DFT results

SrPt3O6 in Cmmm was studied in DFT (LDA), where its computed E_g equals 0.00 eV.
Within DFT-HSE06, Ni6Ge2Si in P-6 (remark: doubtful: it relaxed to a cell whose proportions differ from the given one's by over 8%) is found to have a computed E_g of 0.00 eV.
Ta3ZrB4 in Pmm2 was studied in DFT-HSE06, where its computed E_g equals 0.00 eV.
ordered Cs1.5Rb0.5N3Cl in P4 was studied in DD-RSH-CAM, where its computed E_g equals 7.26 eV.
Within PBEsol+DMFT, VSi in P213 is found to have a computed E_g of 0.00 eV.
MgCN2 in R-3m ((11-20) in-plane biaxial strain of -0.5%) was studied in DFT-HSE06, where its computed E_g equals 5.15 eV.
Within DFT-PBEsol, TaScO4 in P21/c is found to have a computed E_g of 2.62 eV.
high-temperature hexagonal Al2BaO4 (uniaxial ε_[1-100] = +1.5%, ε_⊥ = 0) was studied in DFT (LDA), where its computed E_g equals 3.78 eV. As measured, Al2BaO4 (P63) has an optical gap of 6.5 eV (roughly, at 10 K, by ultraviolet excitation spectroscopy, on a powder).
Within HSEsol, Li2Te in P63/mmc is found to have a computed E_g of 2.71 eV.
Within DFT-HSE06, PtCoB2 in Amm2 (in the CoNiB2 lattice) is found to have a computed E_g of 0.00 eV.
ordered Mg0.25Cd0.75S0.5Se0.5 in Pm was studied in RS-DDH, where its computed E_g equals 2.45 eV.
Within HSEsol, SnZnCuRu in F-43m is found to have a computed E_g of 0.00 eV.